DFT results

Stillinger-Weber (force field) predicts that Cd₇S₅Se₂ in R3m, rhombohedral has an elastic constant C44 of 35.56 GPa, a Poisson's ratio (Hill average) of 0.233, a longitudinal speed of sound in a polycrystal of 4.632 km/s, a transverse speed of sound in a polycrystal of 2.732 km/s and an elastic Debye temperature of 305.7 K.
DFT (LDA) predicts that Hf₂ZrIn₃ in Cmmm, orthorhombic has a density of states within about 0.2 eV of the Fermi level of 0.676 states/eV per atom.
DFT-PBEsol predicts that Y₃Ru₂In in P4/mmm, tetragonal ((110) in-plane biaxial strain of -1%) has a density of states within about 0.2 eV of the Fermi level of 0.532 states/eV per atom, an energy relative to the unstrained cell of 1.814 meV/atom and a mean in-plane stress, positive in tension of -1.427 GPa.
DFT-r2SCAN predicts that PdRuF₆ in R-3, rhombohedral ((0001) in-plane biaxial strain of +0.5%) (remark: doubtful: two programs disagree under PBEsol) has a density of states within about 0.2 eV of the Fermi level of 0.556 states/eV per atom.
HSE12s gives Ge₃Si₅ in P-4m2, tetragonal a calculated smallest direct gap of 1.126 eV.
DFT-r2SCAN gives WAs2 in C2/m (+3% uniaxial strain along [010]) a density of states within about 0.2 eV of the Fermi level of 0.413 states/eV per atom, an energy relative to the unstrained cell of 8.531 meV/atom and a uniaxial stress, positive in tension of 4.901 GPa.
DFT-HSE06 gives Pt₅Au₄ in I4/mmm, tetragonal a calculated band gap of 0.0 eV.
DFT (LDA) gives TaMoCN in Imm2, orthorhombic a volume of 10 Å³ per atom.
MACE-MPA-0 (machine-learned potential) gives Na₃Mg₂BiO₆ in C2/m, monoclinic a volume of 12 Å³ per atom.
SevenNet-0 (machine-learned potential) gives In4NPAs2 in P3m1 (remark: without LO-TO splitting) a highest zone-center phonon frequency of 463 cm⁻¹.
DFT (LDA) gives Cs₂H₂FBr₃ in Fmm2, orthorhombic (remark: doubtful) a hole mass (harmonic mean over directions) of 0.862 m_e.
WC gives MgZnO2 in I41/amd a calculated smallest direct gap of 3.112 eV. In the lab, MgZnO2 (alloy, P63mc) shows a band gap of 4.5 eV (film).
r²SCAN+D3(BJ) gives CsNaS in P-6m2, hexagonal a volume of 32 Å³ per atom. As measured, CsNaS (P4/nmm) has a volume of 30.43 Å³/atom (diffraction).
vdW-DF-C09 gives BaMn₂Sb₂ in I4/mmm, tetragonal (remark: not the ground state) a calculated band gap of 0.0 eV. In experiments on BaMn2Sb2 (I4/mmm), the band gap is 0.41 eV (tetragonal ThCr2Si2-type, four-probe electrical resistivity).
r²SCAN+D3(BJ) gives RaBi₂O₆ in P-31m, trigonal a hole mass (harmonic mean over directions) of 1.750 m_e.
WC predicts that AuGaS₂ in R-3m, rhombohedral has a volume of 20 Å³ per atom.